| Crystal | Symmetry | System | experiment | Method | Remark | Result |
|---|---|---|---|---|---|---|
| Ag2Al2STe3 | C2 | 1.5 GPa | - | DFT-HSE06 | - | lowest optical phonon at the zone centre (negative if imaginary) 30.04 cm⁻¹ |
| Ca2Au2PSb | P3m1 | 4 GPa | - | WC | - | density of states within about 0.2 eV of the Fermi level 0.053 states/eV per atom |
| Pb5CdSe3Te3 | P3m1 | - | - | DFT-HSE06 | - | lowest optical phonon at the zone centre (negative if imaginary) 18.37 cm⁻¹ |
| PtAu4 | I4/m | - | - | DFT-r2SCAN | doubtful | density of states within about 0.4 eV of the Fermi level 0.349 states/eV per atom |
| CaLa3 | P-6m2 | fixed CaY3 cell | - | DFT-HSE06 | - | calculated band gap 0.00 eV |
| hexagonal PtSn | - | -0.8% equibiaxial strain in (11-20) | unstrained PtSn (P63/mmc): volume 19.78 Å³/atom (diffraction) | DFT-HSE06 | - | volume 20.0 Å³ per atom |
| K2RuClBr5 | I4mm | - | - | DFT-PBEsol | - | energy of formation -1.12 eV per atom |
| Nb2RuCu | P4/mmm | - | - | DFT-PBEsol | - | density of states within about 0.2 eV of the Fermi level 0.791 states/eV per atom; mean Fermi velocity 4.920 10⁵ m/s; shear modulus (Hill average) 71.97 GPa; Young's modulus (Hill average) 194.6 GPa; elastic constant C11 259.1 GPa; elastic constant C12 195.9 GPa |
| MgSe | P4/nmm | - | - | MACE-MPA-0+D3(BJ) (machine-learned potential) | doubtful: it relaxed to a cell whose proportions differ from the given one's by over 8% | volume 22.4 Å³ per atom |
| Cu2ScGaSe4 | I-42m | - | - | DFT-PBEsol | doubtful | mean electronic relative permittivity 9.752; long-wavelength refractive index (mean over directions) 3.123 |
| Li2Au2SnPbO4 | C2 | - | - | DFT-PBEsol | - | energy of formation -1.03 eV per atom |
| Sr3InPO3 | P6_3/mmc | - | - | r2SCANh | - | calculated band gap 0.90 eV |
| BaCa4Te5 | C2/m | - | - | DFT-PBEsol | - | lattice constant a 15.07 Å; lattice constant b 4.540 Å; lattice constant c 11.15 Å; density 4.679 g/cm³; mean distance to the nearest neighbour 3.154 Å; β of the conventional cell 119.5 ° |
| MgCd2Hg2S5 | Imm2 | - | - | DFT-r2SCAN | without LO-TO splitting | top optical phonon 353 cm⁻¹ |
| chalcopyrite ZnGeSb2 | - | +1.5% equibiaxial strain in (001) | - | PET-OMAD-S (machine-learned potential) | - | energy relative to the unstrained cell 2.782 meV/atom; mean in-plane stress, positive in tension 1.056 GPa |
| KAuC2 | P42/mmc | +1.2% biaxial strain in the (001) plane | - | DFT-PBEsol | - | calculated band gap 1.95 eV |
| BaPd3Ga2 | P6/mmm | - | - | DFT (LDA) | - | energy of formation -0.78 eV per atom |
| wolframite-type GaTaO4 | - | -1% strain applied along the [100] axis | - | DFT-PBEsol | - | static permittivity 22.5 |
| BaSrAg2Zn2 | P-3m1 | - | - | r2SCAN+SOC | - | energy of formation -0.26 eV per atom |
| 3R β-CuCNS | R3m | - | CuCNS (Pbca): volume 16.53 Å³/atom (diffraction) | PET-OMat-S+D3(BJ) (machine-learned potential) | - | volume 16.7 Å³ per atom |
| Y3AsBi2 | P-3m1 | - | - | MACE-MPA-0 (machine-learned potential) | - | shear modulus (Hill average) 33.27 GPa; Young's modulus (Hill average) 83.70 GPa; elastic constant C11 95.25 GPa; elastic constant C12 30.98 GPa; elastic constant C13 43.36 GPa; elastic constant C33 93.71 GPa |
| rock-salt CdO | - | -1.2% equibiaxial strain in (001) | unstrained CdO (Fm-3m): volume 12.94 Å³/atom (diffraction) | HISS | - | volume 12.7 Å³ per atom |
| MgH2CdO2Cl2 | P3m1 | - | - | DFT (LDA) | - | calculated smallest direct gap 2.850 eV |
| LiGaSSe | I2_12_12_1 | -1% equibiaxial strain in (010) | - | mBJ | - | calculated band gap 3.82 eV |
| CdZn5S4Se2 | P3m1 | 2 GPa | - | DFT-r2SCAN | - | lattice constant a 3.887 Å; lattice constant c 19.21 Å; density 4.794 g/cm³; mean distance to the nearest neighbour 2.343 Å; shortest distance from Se to its first shell of neighbours 2.409 Å; longest distance from Se to its first shell of neighbours 2.607 Å |
| BaSrLuAsO6 | F-43m | - | - | DFT-r2SCAN | - | energy of formation -2.84 eV per atom |
| In3Sn2GeSb3 | R3 | - | - | DFT-r2SCAN | - | density 6.669 g/cm³; mean distance to the nearest neighbour 2.921 Å; lattice constant a 7.329 Å; lattice constant c 16.38 Å; mean distance from Sn to its 6 nearest neighbours 3.052 Å; mean distance from Ge to its 6 nearest neighbours 2.928 Å |
| SrV2O6 | C2/m | 6 GPa | - | DFT-r2SCAN | - | longest distance from O to its first shell of neighbours 2.062 Å; change in volume -6.707 % |
| InGa6P5As2 | R3m | - | - | r2SCAN+D3(BJ) | doubtful: it includes the strain energy of another functional's geometry | energy of formation -0.45 eV per atom |
| VRuCo2 | P4/mmm | - | - | DFT-r2SCAN | - | elastic Debye temperature 576.7 K |
| SnGe | C2/m | 8 GPa | - | DFT-r2SCAN | - | longest distance from Ge to its first shell of neighbours 2.562 Å; change in volume -10.70 % |
| Ba2ScSnO6 | Fm-3m | - | - | LAK | - | density of states within about 0.2 eV of the Fermi level 0.761 states/eV per atom |